When the ordered CoGa0.8Al0.2 (110) surface (space group No. 123) (4.0 Å film) is calculated with r²SCAN, the calculated band gap is 0.0 eV.
When a sheet of Ge1 Mg1 O3 (space group No. 11) (2 layers) is calculated with HSE06+D3, the calculated band gap is 5.4 eV. In experiments on bulk Ge1 Mg1 O3 (Pbca), the optical gap is 5.68 eV (polycrystal, 295 K, diffuse reflectance).
When the Cl6 Cr1 Rb1 V1 (11-20) surface (space group No. 149) (9.3 Å film) is calculated with LDA (remark: doubtful: the gap is so narrow that the bands may be crossed or inverted), the calculated band gap is 0.1 eV.
We ran HSE03 on V8Cr (space group I4/mmm) and found that its calculated band gap is 0.0 eV.
We ran HSE06+D3 on a sheet of S7 Se1 Sn3 Ti1 (space group No. 6) (2 layers) and found that its calculated band gap is 0.9 eV.
We ran r²SCAN on the Ge1 Nb1 Pt1 (010) surface (space group No. 11) (5.8 Å film) and found that its calculated band gap is 0.0 eV. When bulk Ge1 Nb1 Pt1 (Pnma) is measured, the band gap is 0 eV (metallic, no gap).
When the (100) surface of Ba4PBiO (space group I4mm) (7.7 Å film) is calculated with r2SCAN+rVV10, the calculated band gap is 0.0 eV.
When Ba1 O6 Ru1 Te1 (space group No. 149) is calculated with HSE06, the calculated band gap is 2.1 eV.
We ran r2SCAN+rVV10 on the Ag1 Cs2 F6 Sc1 (110) surface (space group No. 225) (9.5 Å film) and found that its calculated band gap is 3.1 eV.
We ran PBEsol+DMFT on Ti3VN2 (space group Imma) and found that its calculated band gap is 0.0 eV.
We ran HSE06 on the Ga1 Pd1 Zr2 (110) surface (space group No. 123) (10.7 Å film) and found that its calculated band gap is 0.0 eV.
When ordered K2PtTe1.5Se0.5 (space group No. 8) is calculated with MS2, the calculated band gap is 1.0 eV.
We ran r²SCAN on the Co1 Ni2 (001) surface (space group No. 71) (7.3 Å film) and found that its calculated band gap is 0.0 eV.
When the Se2 Zr3 (100) surface (space group No. 139) (3.7 Å film) is calculated with PBEsol, the calculated band gap is 0.0 eV.
When ordered Ge0.75Si0.25 (space group No. 11) is calculated with r²SCAN, the calculated band gap is 0.3 eV.
When a (10-10) film of Ca2 Mg1 Rh3 (about 10 Å thick (on the ordered crystal's own axes), with Sr for the outermost Ca) is calculated with HISS, the calculated band gap is 0.0 eV.
We ran HSE06 on Mg6 Y2 Zr1 (space group No. 191) and found that its calculated band gap is 0.0 eV.
We ran rev-vdW-DF2 on the ordered Hf0.5Ti0.5As0.5P0.5 (11-20) surface (space group No. 164) (7.2 Å film) and found that its calculated band gap is 0.0 eV.
We ran HSE06 on the N1 Ti3 (10-10) surface (space group No. 167) (7.3 Å film) and found that its calculated band gap is 0.0 eV.
We ran HSE06 on the Fe2 Pd5 (001) surface (space group No. 15) (7.0 Å film) and found that its calculated band gap is 0.0 eV.
When Ni2 Pd1 Sn4 (space group No. 12) is calculated with PBEsol, the calculated band gap is 0.0 eV.
We ran HSE06 on the (010) surface of HfTi2SiO8 (space group Imm2) (9.7 Å film) and found that its calculated band gap is 2.8 eV.
When Ni4 Pd4 Pt1 (space group No. 139) is calculated with HSE06, the calculated band gap is 0.0 eV.
When PdNiIn3 (space group P-3m1) is calculated with HSE12s, the calculated band gap is 0.0 eV.
We ran HSE06 on Cr7 V1 (space group No. 139) and found that its calculated band gap is 0.0 eV.
When a (100) film of SrS3 (about 13 Å thick) is calculated with sX-LDA, the calculated band gap is 1.9 eV.
We ran PBEsol on the Al2 Ga1 Ti3 (100) surface (space group No. 12) (16.9 Å film) and found that its calculated band gap is 0.0 eV.
We ran HSE06 on the Pb1 S1 Se1 Sn1 (10-10) surface (space group No. 166) (4.8 Å film) (remark: doubtful: a label or description may not fit the structure that was computed) and found that its calculated band gap is 1.2 eV.
We ran r²SCAN on the Al1 Cu2 Ni1 (11-20) surface (space group No. 160) (3.9 Å film) and found that its calculated band gap is 0.0 eV.
We ran optB88-vdW on B5 C1 Ga6 Nb12 (space group No. 162) and found that its calculated band gap is 0.0 eV.
When the ordered Rb0.5K0.5C (010) surface (space group No. 62) (14.3 Å film) is calculated with r2SCAN+D3(BJ)-ATM, the calculated band gap is 3.3 eV.
We ran HISS on BaN6 (space group P21/m) and found that its calculated band gap is 5.6 eV.